1. BaZnO2 (space group P3121): r2SCAN+rVV10 magnetic moment 0.0 μB per atom
2. rhombohedral yttrium oxide fluoride (space group R-3m, rhombohedral): r2SCAN+rVV10 magnetic moment 0.0 μB per atom
3. Ag2NiO2 (space group C2/m, monoclinic): r²SCAN magnetic moment 0.2 μB per atom
4. PbBrCl (space group Pnma): r2SCAN+rVV10 magnetic moment 0.0 μB per atom
5. Zr3Au2Al (space group Fd-3m): r²SCAN magnetic moment 0.0 μB per atom
6. Ti2Cr2C3 (space group R-3m, rhombohedral): r²SCAN magnetic moment 0.0 μB per atom
7. MnFe4Si3 (space group Amm2): r²SCAN (remark: the magnetic order is undecided) magnetic moment 1.3 μB per atom; vs experiment: MnFe4Si3 (alloy, P63/mcm): saturation moment per atom = 0.9523 μB (20 K, vibrating-sample magnetometry)
8. Y2BiO2 (space group I4/mmm): r²SCAN magnetic moment 0.0 μB per atom